Calculated properties

compound & symmetry & case & method & V/N [Å^3/atom] & measured \\
\hline
hexagonal MoNbN$_2$ & P$\bar{6}$m2 & - & r²SCAN+D3(BJ) & 10 & - \\
V2InO6 & C2/m & - & r2SCAN & 11 & - \\
tetragonal AuMn$_2$CrN & P4/mmm & - & PET-OMat-S (machine-learned potential) & 12 & - \\
monoclinic SnPbMg$_2$S$_4$ & P2/m & - & HSE06 & 22 & - \\
open-framework Si (Si24) & - & - & PBEsol & 22 & Si (Fd-3m): volume 20.02 Å³/atom (diffraction) \\
cubic CuAu & Pm$\bar{3}$m & ε$_{biax}$ = -2.4% in the (001) plane & EAM (force field) & 14 & unstrained CuAu (P4/mmm): volume 14.39 Å³/atom (diffraction) \\
orthorhombic In$_2$Ru$_3$B$_2$ & Cmmm & - & PET-MAD-S 1.6 (machine-learned potential) & 13 & - \\
Ga4TiO8 & C2/m & at 2 GPa & PBEsol & 11 & - \\
rhombohedral S & R-3 & at 1 GPa & rev-vdW-DF2 & 21 & S (R-3) at ambient pressure: volume 23.56 Å³/atom (183 K, diffraction) \\
CF-type Al$_2$CaO$_4$ & - & ε$_{biax}$ = +3% in the (001) plane & r2SCAN & 10 & unstrained Al2CaO4 (P21/c): volume 12.76 Å³/atom (diffraction) \\
cubic Ag$_3$Zr & Pm$\bar{3}$m & - & PET-OMat-S (machine-learned potential) & 19 & - \\
monoclinic In$_2$RbCsBr$_4$ & C2 & ordered C2 structure with 67% unlike-atom pairs & PBEsol & 39 & - \\
orthorhombic PdNiLi$_2$Cs$_2$Se$_4$ & Pmm2 & - & r2SCAN & 30 & - \\
UAsSe & P4/nmm & - & PBEsol & 21 & volume 22.11 Å³/atom (diffraction) \\
tetragonal Ga$_3$Co$_2$Mn & P4/mmm & at a pressure of 8 GPa & PET-OMat-S (machine-learned potential) & 12 & - \\
BaSrCr4O8 & P-31m & - & r2SCAN & 15 & - \\
2H-TaSe$_2$ & - & ε_[11$\bar{2}$0] = -2%, uniaxial & r²SCAN+D3(BJ) & 22 & unstrained TaSe2 (P63/mmc): volume 21.58 Å³/atom (diffraction) \\
monoclinic Al$_2$In$_3$Sb$_3$As$_2$ & Cm & at a pressure of 1 GPa & r2SCAN & 29 & - \\
monoclinic In$_3$BAs$_4$ & Cm & - & SevenNet-l3i5+D3(BJ) (machine-learned potential) & 24 & - \\
cubic ZnPtTaLi & F$\bar{4}$3m & - & N12 & 14 & - \\
rhombohedral Pb$_4$STe$_3$ & R$\bar{3}$m & - & PBEsol & 31 & - \\
hexagonal Ni$_2$Si & - & - & PET-OMat-S (machine-learned potential) & 11 & volume 10.22 Å³/atom (diffraction) \\
Ru2BC3 & Fmm2 & - & PBEsol & 9 & - \\
Sr2Zn3Al5 & P-4m2 & -1.5% biaxial strain in the (110) plane & r2SCAN & 21 & - \\
triclinic Cd$_4$ZnS$_4$Se & P1 & - & r2SCAN & 25 & - \\
InBPSb & P2221 & - & PBEsol & 21 & - \\
hexagonal Ga$_2$TeS & P$\bar{6}$m2 & ordered P3m1 structure with 0% unlike-atom pairs & HSE06+D3 & 26 & - \\
monoclinic CuAg$_2$PS$_4$ & C2 & - & PBEsol & 19 & - \\
tetragonal SnTiBa$_2$O$_6$ & P4/mmm & ordered P4/mmm structure with 67% unlike-atom pairs & PBEsol & 13 & - \\
tetragonal RuV$_5$Ge$_2$ & P$\bar{4}$m2 & ε_[100] = -1.6%, uniaxial & PBEsol & 13 & - \\
cubic PtHf$_3$ & Pm$\bar{3}$n & - & PBEsol & 19 & - \\
Heusler InPd$_2$Mn & - & ε$_{biax}$ = +1% in the (001) plane & LDA & 15 & - \\